{"compound": "VCu2RbS4", "space_group": "Ama2", "system": "+6.75% [100]/[010] shear strain", "method": "PBEsol", "calculated electronic band gap [eV]": 1.11, "expt.": "unstrained VCu2RbS4 (Ama2): band gap 1.45 eV (optical measurement)"}
{"compound": "β-hafnium molybdate", "system": "-2% isotropic strain within the (001) plane", "method": "r2SCAN", "calculated electronic band gap [eV]": 3.29}
{"compound": "La2AsTe", "space_group": "P4/mmm", "method": "AM05", "calculated electronic band gap [eV]": 0.00}
{"compound": "HgAuCsTe2", "space_group": "Cmme", "method": "r2SCANh", "calculated electronic band gap [eV]": 1.51}
{"compound": "LaAcCs2Se3S", "space_group": "Pm", "method": "r2SCAN", "calculated electronic band gap [eV]": 2.66}
{"compound": "Zn3Se2O", "space_group": "Cmc21", "method": "HSE06", "calculated electronic band gap [eV]": 2.14}
{"compound": "Zn2Cd2MgO5", "space_group": "Imm2", "method": "HSE06", "calculated electronic band gap [eV]": 1.88}
{"compound": "BiY6O12", "space_group": "R-3", "system": "-4.5% isotropic strain within the (11-20) plane", "method": "HSE06", "calculated electronic band gap [eV]": 0.00}